Q: What does rev-vdW-DF2 give for SbGaSe2Te (R3m) (at 4 GPa)?
A: The volume is 24.0 Å³/atom.

Q: What does DFT (PBEsol) give for tetragonal W-Cu compound WCu$_8$ (I4/mmm, no. 139)?
A: The volume is 12.0 Å³/atom.

Task: estimate the DFT (PBEsol) result for tetragonal cesium magnesium tin phosphide Cs$_2$MgSnP$_2$ (P$\bar{4}$m2, no. 115).
Answer: volume 41.7 Å³/atom

Task: estimate the PET-OMat-S (machine-learned potential) result for cubic Pt-Cu-Ga-Al compound PtCuGaAl (F$\bar{4}$3m, no. 216).
Answer: volume 14.3 Å³/atom

Q: What does SOGGA give for cubic manganese rhodium telluride MnRhTe (F$\bar{4}$3m, no. 216)?
A: The volume is 18.3 Å³/atom.

Q: What does rev-vdW-DF2 give for monoclinic AsCl$_2$FO (P2$_1$/c, no. 14) (at 4 GPa)?
A: The volume is 18.2 Å³/atom.

Task: estimate the DFT (r2SCAN) result for trigonal CSi$_5$ (P$\bar{3}$m1, no. 164).
Answer: volume 17.9 Å³/atom

Task: estimate the r2SCAN+rVV10 result for tetragonal Mg-Zr-Cu-Rh compound MgZrCuRh (P$\bar{4}$2m, no. 111).
Answer: volume 16.2 Å³/atom

Task: estimate the PET-OMAD-S (machine-learned potential) result for In2Ga3As4Sb (I-4m2) (-1% uniaxial strain along [100]).
Answer: volume 25.9 Å³/atom

Task: estimate the PET-OMat-S (machine-learned potential) result for Sc3GaN2 (P63/mmc).
Answer: volume 14.5 Å³/atom

Q: What does DFT (PBEsol) give for monoclinic Cr$_3$Te$_4$?
A: The volume is 23.0 Å³/atom.

Task: estimate the DFT (PBEsol) result for monoclinic rubidium titanium vanadium fluoride Rb$_4$TiVF$_{10}$ (C2/m, no. 12).
Answer: volume 18.3 Å³/atom

Q: What does PET-MAD-S 1.6+D3(BJ) (machine-learned potential) give for triclinic C$_6$H$_{12}$S$_2$ (P$\bar{1}$, no. 2) (at 1.5 GPa)?
A: The volume is 8.9 Å³/atom.

Q: What does PET-OMat-S+D3(BJ) (machine-learned potential) give for GeH3Cl (Cmc21)?
A: The volume is 15.8 Å³/atom.

Q: What does DFT (PBEsol) give for trigonal Mg$_2$O$_4$Si (P$\bar{3}$m1, no. 164) (-2.25% uniaxial strain parallel to [1$\bar{1}$00])?
A: The volume is 10.3 Å³/atom.
As measured, unstrained Mg2O4Si (Pnma) has a volume of 10.37 Å³/atom (diffraction).

Q: What does MS-B86bl give for tetragonal RuTa (at 8 GPa)?
A: The volume is 15.2 Å³/atom.
As measured, RuTa (P4/mmm) at ambient pressure has a volume of 15.79 Å³/atom (diffraction).

Task: estimate the vdW-DF3-opt2 result for orthorhombic palladium germanide PdGe (Cmcm, no. 63).
Answer: volume 16.9 Å³/atom
When PdGe (Pnma) is measured, the volume is 15.75 Å³/atom (diffraction).

Task: estimate the DFT (PBEsol) result for cubic indium aluminum oxide In$_3$AlO (Pm$\bar{3}$m, no. 221).
Answer: volume 21.0 Å³/atom

Task: estimate the HSE06+D3 result for C14H12O8S4 (P-1) (+2% biaxial strain in the (001) plane).
Answer: volume 11.8 Å³/atom
As measured, unstrained C14H12O8S4 (P-1) has a volume of 11.43 Å³/atom (100 K, diffraction).

Task: estimate the DFT (PBEsol) result for triclinic As$_2$Fe$_3$O$_8$ (P$\bar{1}$, no. 2) (biaxially strained by -2% in the (001) plane).
Answer: volume 12.0 Å³/atom

Task: estimate the DFT (r2SCAN) result for orthorhombic W-Co-Ag compound W$_2$Co$_3$Ag$_3$ (Amm2, no. 38).
Answer: volume 14.5 Å³/atom

Task: estimate the r2SCAN+rVV10 result for orthorhombic thallium telluride Tl$_2$Te$_5$ (Cmc2$_1$, no. 36).
Answer: volume 35.5 Å³/atom

Q: What does PET-MAD-S 1.6+D3(BJ) (machine-learned potential) give for Ga3Al5Sb7As (R3m)?
A: The volume is 28.0 Å³/atom.

Q: What does DFT (PBEsol) give for CsMg3ZnNAs2 (Pmm2)?
A: The volume is 21.7 Å³/atom.

Q: What does BEEF-vdW give for orthorhombic copper cadmium zirconium telluride Cu$_2$CdZrTe$_4$ (Aem2, no. 39)?
A: The volume is 32.0 Å³/atom.

Task: estimate the DFT (r2SCAN) result for tetragonal silver copper lead selenide Ag$_2$CuPbSe$_4$ (I$\bar{4}$, no. 82).
Answer: volume 26.2 Å³/atom

Q: What does hybrid DFT (HSE06) give for SbIn3S4Te2 (Cm) (+0.8% uniaxial strain along [001])?
A: The volume is 33.3 Å³/atom.

Task: estimate the rev-vdW-DF2 result for orthorhombic tin carbide SnC (Imm2, no. 44).
Answer: volume 16.1 Å³/atom

Task: estimate the BLYP result for cubic Rh-Au compound Rh$_7$Au (Fm$\bar{3}$m, no. 225).
Answer: volume 15.4 Å³/atom

Task: estimate the SevenNet-0 (machine-learned potential) result for LaZn3Al (I4mm).
Answer: volume 20.3 Å³/atom

Q: What does DFT (r2SCAN) give for orthorhombic titanium molybdenum germanide Ti$_2$MoGe$_6$ (C222, no. 21) (biaxially strained by -1% in the (001) plane)?
A: The volume is 15.2 Å³/atom.

Task: estimate the DFT (r2SCAN) result for trigonal BaGeO$_8$V$_2$ (P$\bar{3}$m1, no. 164).
Answer: volume 15.1 Å³/atom